PBEsol predicts that ordered Cs0.5Rb2.5AuGe4 (Pmm2) (-2.4% (001) biaxial strain) has a lattice parameter along the a axis of 6.782 angstrom, a b-axis length of 12.02 angstrom, a c-axis lattice parameter of 6.140 angstrom, a mass density of 5.095 g cm⁻³, an average distance from each atom to its closest neighbor of 2.864 angstrom and a minimum first-shell distance around Cs of 3.480 angstrom.

PBEsol gives Sn3Sb2Te6 (C2/m) a lattice parameter along the a axis of 13.72 angstrom, a b-axis length of 6.172 angstrom, a c-axis lattice parameter of 8.628 angstrom, a mass density of 6.513 g cm⁻³, an average distance from each atom to its closest neighbor of 3.042 angstrom and a lattice parameter β (conventional cell) of 107.6 °.

PBEsol gives HfZr2SiO8 (P-42m) (P = 7.5 GPa) a lattice parameter along the a axis of 4.951 angstrom, a c-axis lattice parameter of 4.945 angstrom, a mass density of 7.082 g cm⁻³ and an average distance from each atom to its closest neighbor of 1.883 angstrom.

PBEsol gives B27 FeB (spins antiparallel between neighbouring (010) planes) a lattice parameter along the a axis of 5.336 angstrom, a b-axis length of 2.948 angstrom, a c-axis lattice parameter of 3.965 angstrom, a mass density of 7.097 g cm⁻³ and an average distance from each atom to its closest neighbor of 1.957 angstrom. Measurements on FeB (Pnma) find a = 5.505 Å (powder XRD, on the paper's own axes) and a density of 6.75 g/cm³.

PBEsol predicts that TlPbClI2 (P4/mmm) (at 3 GPa) has a lattice parameter along the a axis of 5.994 angstrom, a c-axis lattice parameter of 5.281 angstrom, a mass density of 6.133 g cm⁻³, an average distance from each atom to its closest neighbor of 3.054 angstrom, a minimum first-shell distance around Pb of 2.641 angstrom and a longest center-to-vertex distance in the Pb coordination polyhedron of 2.641 angstrom.

PBE predicts that HfMoN2 (P-3m1) (-2% biaxial strain in the (11-20) plane) has a lattice parameter along the a axis of 2.929 angstrom, a c-axis lattice parameter of 5.679 angstrom, a mass density of 11.70 g cm⁻³, an average distance from each atom to its closest neighbor of 2.206 angstrom, a minimum first-shell distance around Hf of 2.233 angstrom and a longest center-to-vertex distance in the Hf coordination polyhedron of 2.240 angstrom.

PBE gives Zn3P2O8 (C2/c) (uniaxially strained by -1.2% along [001]) a lattice parameter along the a axis of 8.359 angstrom, a b-axis length of 5.687 angstrom, a c-axis lattice parameter of 15.43 angstrom, a mass density of 3.608 g cm⁻³, an average distance from each atom to its closest neighbor of 1.636 angstrom and a minimum first-shell distance around P of 1.528 angstrom. Measurements on Zn3P2O8 (C2/c) find a = 8.14, b = 5.63, c = 15.04 Å (on the paper's own axes). Measurements on unstrained Zn3P2O8 (monoclinic, C2/c) find a density of 3.83 g/cm³.

PBEsol gives GaAlPSb (Pmm2) (+2% biaxial strain in the (010) plane) a lattice parameter along the a axis of 4.170 angstrom, a b-axis length of 4.051 angstrom, a c-axis lattice parameter of 5.918 angstrom, a mass density of 4.143 g cm⁻³, an average distance from each atom to its closest neighbor of 2.481 angstrom and a minimum first-shell distance around Sb of 2.610 angstrom.